- ordered Mg0.25Zn0.75O [R-3m, no. 166]: HSE03 calculated energy gap 2.93 eV; vs lab value: Mg0.25Zn0.75O (alloy, wurtzite, P63mc): band gap = 3.8 eV (film, 300 K, optical absorption)
- ordered Sn0.5Ge0.5O2 [I41/a, no. 88], (001) facet, 8.0 Å film: HSE06@PBE calculated energy gap 2.99 eV
- InGa2P3 [P3m1], (11-20) surface, 5.9 Å film: PBE+D3(BJ) CBM depth below vacuum 4.70 eV
- HfN [P-6m2]: PBEsol lattice parameter a 3.064 Å, lattice constant c 2.876 Å, density 13.67 g/cc, mean NN distance 2.280 Å, Hf–neighbour distance averaged over the 6 closest atoms 2.280 Å; vs lab value: HfN (NaCl type, Fm-3m): density = 13.8 g/cm³ (X-ray density)